Calculations on Sc3Os3Cu2Be (Imm2, #44) with r2SCAN yield an enthalpy of formation of -0.4 eV atom⁻¹. Calculations on NaLaSb (P4/nmm) with r2SCAN yield an enthalpy of formation of -0.9 eV atom⁻¹. Calculations on NaPO2F2 (Pnma, #62) with PBE0 yield an enthalpy of formation of -2.6 eV atom⁻¹. With r2SCAN, we obtain for Sr4MnFeN4 (Cm, #8) an enthalpy of formation of -0.8 eV atom⁻¹. With r2SCAN, we obtain for SmRh2Ge2 (I4/mmm, #139) an enthalpy of formation of -1.0 eV atom⁻¹. Calculations on KBrF2 (P4/mmm, #123) with r2SCAN+rVV10 yield an enthalpy of formation of -1.8 eV atom⁻¹. With r2SCAN, we obtain for Pt6Ag2B (Fm-3m, #225) an enthalpy of formation of -0.1 eV atom⁻¹. Calculations on LuMg2Ir2Ga3 (P-6m2, #187) with PBE yield an enthalpy of formation of -0.5 eV atom⁻¹. With r2SCAN+U, we obtain for Mn2Fe3Ti3O12 (P1) an enthalpy of formation of -2.5 eV atom⁻¹. Calculations on Rb3Mn2O4 (C2, #5) with r2SCAN+rVV10 yield an enthalpy of formation of -1.8 eV atom⁻¹. Calculations on LaCuO2 (Pa-3) with r2SCAN yield an enthalpy of formation of -2.4 eV atom⁻¹. Calculations on P4S6Br2 (P1) with r2SCAN+rVV10 yield an enthalpy of formation of -0.2 eV atom⁻¹. With PBEsol, we obtain for Ra2LaBiO6 (R-3, #148) an enthalpy of formation of -2.4 eV atom⁻¹. With r2SCAN+rVV10, we obtain for NaBaPd (Cmcm, #63) (spin-paired calculation) an enthalpy of formation of -0.3 eV atom⁻¹. Calculations on KNa4F5 (R-3m) with r2SCAN+U yield an enthalpy of formation of -2.9 eV atom⁻¹. Calculations on PdSnTe (P213, #198) with r2SCAN+rVV10 yield an enthalpy of formation of -0.4 eV atom⁻¹. Calculations on YbCrTeO6 (P21212, #18) with r2SCAN+U yield an enthalpy of formation of -2.3 eV atom⁻¹. With r2SCAN, we obtain for Ni3V2S6 (P-31m, #162) an enthalpy of formation of -0.8 eV atom⁻¹. With r2SCAN+rVV10, we obtain for EuOCl (P4/nmm, #129) an enthalpy of formation of -2.5 eV atom⁻¹. With r2SCAN, we obtain for NaNb2O4 (Pmm2, #25) an enthalpy of formation of -2.5 eV atom⁻¹. With r2SCAN, we obtain for Ca3Ir4Sb4 (I-43m, #217) an enthalpy of formation of -0.5 eV atom⁻¹. With PBE, we obtain for CrTeI (Pmmn, #59) an enthalpy of formation of -0.3 eV atom⁻¹. Calculations on Cr3O8 (P-1, #2) with PBE+U yield an enthalpy of formation of -1.7 eV atom⁻¹. With HSE06+D3, we obtain for PI3 (P213, #198) an enthalpy of formation of 0.0 eV atom⁻¹. Experimentally, PI3 (P63) has a formation enthalpy of -10.9 kcal/mol (298 K, relative to white phosphorus). Calculations on Mg3VO4 (R-3m, #166) with r2SCAN yield an enthalpy of formation of -2.8 eV atom⁻¹. With PBE, we obtain for V2Pt (P63/mmc, #194) an enthalpy of formation of -0.3 eV atom⁻¹. With rev-vdW-DF2, we obtain for LuOCl (R-3m, #166) an enthalpy of formation of -3.2 eV atom⁻¹. Experiment gives LuOCl (R-3m) a formation enthalpy of -976.9 kJ/mol (powder, average of published experimental values). Calculations on K2MnOF4 (P4/mmm, #123) with r2SCAN+U yield an enthalpy of formation of -2.7 eV atom⁻¹. With r2SCAN+rVV10, we obtain for tetragonal GeS2 (I-42d, #122) an enthalpy of formation of -0.4 eV atom⁻¹. Measurements on GeS2 (phase not stated) find a formation enthalpy of -125.4 kJ/mol (298 K). Calculations on Mo2ReO6 (P42/mnm, #136) (spin-paired calculation) with r2SCAN yield an enthalpy of formation of -1.9 eV atom⁻¹. With PBE0, we obtain for wurtzite LiF an enthalpy of formation of -3.1 eV atom⁻¹. In experiments on LiF (Fm-3m), the formation enthalpy is -616 kJ/mol (298 K). Calculations on Ta5Ge3C (P63/mcm) with r2SCAN yield an enthalpy of formation of -0.5 eV atom⁻¹.